According to PBE, Ni-site Zn (next to 4 Co, 4 Mn and 4 Ni) in Mn₂Co₃Ni₃ intermetallic (P-4m2, tetragonal) (16.7% Zn-doped) (remark: doubtful) has a lattice constant c of 6.932 Å.

According to PBE, Ga-site Sn in ordered Ga₀.₅Al₀.₅ (R-3m, rhombohedral) (25% Sn-doped) (remark: doubtful) has a lattice constant c of 14.52 Å and a volume change per atom of 7.996 %.

Measurements on PbF4 (I4/mmm) find c = 8.064 Å (powder, Guinier-de Wolff X-ray diffraction). According to r2SCAN+D3(BJ), lead tetrafluoride (I4/mmm, tetragonal) (remark: doubtful) has a lattice constant c of 7.769 Å.

According to PBEsol, N-site O (site 1 of 2) in B₃N₂P (P3m1, trigonal) (25% O-doped) has a lattice constant c of 7.001 Å, a mean dopant–neighbour distance over the 4 closest atoms of 1.801 Å and a volume change per atom of -0.381 %.